{"formula": "CoTcSb2O6", "sg": "R3, rhombohedral", "xc": "r²SCAN", "volume [Å³/atom]": 16.1}
{"formula": "AgInSnSe4", "sg": "I-4, tetragonal", "xc": "HSE06+D3", "volume [Å³/atom]": 26.7}
{"formula": "Li3PrBi2", "sg": "P-3m1, trigonal", "xc": "r²SCAN", "volume [Å³/atom]": 24.0, "expt.": "volume 23.38 Å³/atom (200 K, diffraction)"}
{"formula": "RhSbTe", "sg": "P213, cubic", "xc": "r²SCAN+rVV10", "volume [Å³/atom]": 22.1}
{"formula": "LuYAl2O6", "sg": "P21/m, monoclinic", "xc": "GGA-PBE", "volume [Å³/atom]": 10.3}
{"formula": "CaCo2O4", "sg": "P21/m, monoclinic", "xc": "r²SCAN+rVV10", "volume [Å³/atom]": 10.6}
{"formula": "Ca2Cu3O4Br2", "sg": "I4/mmm", "xc": "r²SCAN+rVV10", "volume [Å³/atom]": 16.5}
{"formula": "U3NbSb5", "sg": "P63/mcm", "xc": "r²SCAN", "volume [Å³/atom]": 25.7}
{"formula": "Cu2Te", "sg": "P-3m1", "xc": "r²SCAN", "volume [Å³/atom]": 19.6}
{"formula": "CrAl2", "sg": "I4/mmm", "case": "no spin", "xc": "r²SCAN", "volume [Å³/atom]": 13.6}
{"formula": "LiSrF3", "sg": "Pm-3m", "xc": "r²SCAN", "volume [Å³/atom]": 11.1}
{"formula": "MnCuGe", "sg": "P4/nmm, tetragonal", "xc": "r²SCAN", "volume [Å³/atom]": 14.4}
{"formula": "BiPuTe", "sg": "I4/mmm", "xc": "r²SCAN+rVV10", "volume [Å³/atom]": 30.5}
{"formula": "Li2SrThO4", "sg": "Pmc21, orthorhombic", "xc": "r²SCAN", "volume [Å³/atom]": 14.5}
{"formula": "KNa2Be3Sb3", "sg": "P-62m", "xc": "HSEsol", "volume [Å³/atom]": 24.6}
{"formula": "CeYNi4", "sg": "F-43m, cubic", "case": "non-spin-polarized", "xc": "r²SCAN", "volume [Å³/atom]": 15.1}
{"formula": "LaNi2Zn", "sg": "Pnma, orthorhombic", "xc": "GGA-PBE", "volume [Å³/atom]": 17.7}
{"formula": "CoCr5S8", "sg": "I-4m2, tetragonal", "xc": "r²SCAN", "volume [Å³/atom]": 17.7}
{"formula": "CsZn2AlTe4", "sg": "P2, monoclinic", "xc": "r²SCAN", "volume [Å³/atom]": 39.4}
{"formula": "Sr2BC2N2(CN)", "sg": "Cm, monoclinic", "xc": "HSE", "volume [Å³/atom]": 17.0}
{"formula": "LiIrB", "sg": "Fddd, orthorhombic", "xc": "GGA-PBE", "volume [Å³/atom]": 12.3, "expt.": "volume 12.21 Å³/atom (diffraction)"}
{"formula": "BaTiO3", "sg": "Cmc21", "xc": "r²SCAN", "volume [Å³/atom]": 13.7, "expt.": "BaTiO3 (R3m): volume 12.84 Å³/atom (diffraction)"}
{"formula": "YRu2O6", "sg": "P-31m, trigonal", "xc": "r²SCAN", "volume [Å³/atom]": 12.4}
{"formula": "ordered BaHf0.5Ti0.5Se3", "sg": "P3m1, trigonal", "xc": "HSEsol", "volume [Å³/atom]": 26.4}